β-MgMoO$_4$; r2SCAN; self-trapped hole level depth 2.33 eV; E$_{ST}$ (hole) 0.75 eV
TmNiIn4 (space group Cmcm); r2SCAN (remark: 4f moments left out); magnetic moment per atom 0.00 μB per atom
Ca$_3$FeO$_6$Rh (space group #167), (11$\bar{2}$0) surface plane; r2SCAN; ionization potential (IP) 3.09 eV
CsHoS$_2$ (space group #166); r2SCAN+rVV10; cell volume per atom 28.3 A^3/atom
Cu2In2TeS3 (space group C2); the study of doping limits (r2SCAN, against HSE06's band edges); n-type doping limit below the CBM -0.13 eV; p-type doping limit above the VBM -0.13 eV
CoPZr (space group #62), (0 1 3) surface plane, non-spin-polarized; r2SCAN+rVV10; E$_{surf}$ 2.42 J/m^2
Ir8SiAs23 (space group Pm); r2SCAN; theoretical E$_g$ 0.00 eV
CdLi$_2$S$_4$Sn (space group #31); r2SCAN; cell volume per atom 22.8 A^3/atom; vs measured: volume 22.48 Å³/atom (296 K, diffraction)
Al$_5$Pd$_6$ (space group #71); revTPSS; cell volume per atom 14.7 A^3/atom
CCoHo$_2$ (space group #71); r2SCAN; mass per unit volume 8.34 g/cm³; electronic density of states at the Fermi level N(E$_F$) 0.61 per eV per atom
Bi3(Se2O5)(SeO3)3F (space group P21), Sb on Se's site; the study of a defect (r2SCAN, against HSE06's band edges, with one trapped carrier's self-interaction removed); defect formation energy for a midgap Fermi level, minimized over the allowed atomic chemical potentials 0.97 eV
Cu$_2$GeHgS$_3$Se (space group #8), point defect Ti$_\text{Cu}$; r2SCAN, against HSE06's band edges; deepest defect level measured from the nearest band edge 0.28 eV; photon energy ħω_max at the maximum of the defect emission band 0.45 eV; defect capture barrier E$_b$ (classical) 0.25 eV
CuHgTe2 (space group I-42d), (110) surface; r2SCAN; E$_{surf}$ 0.31 J/m^2
AuCa$_3$Sn$_3$ (space group #12), point defect Va$_\text{Sn}^{0}$; r2SCAN; total magnetic moment change ΔM upon vacancy formation 0.00 Bohr magnetons
AsCuGeTe (space group #160); HSE06; mass per unit volume 5.71 g/cm³; energy relative to competing phases 57 meV/atom
Ge$_7$In$_{16}$Te$_{32}$Zn (space group #82); HSEsol; magnetic moment per atom 0.00 μB per atom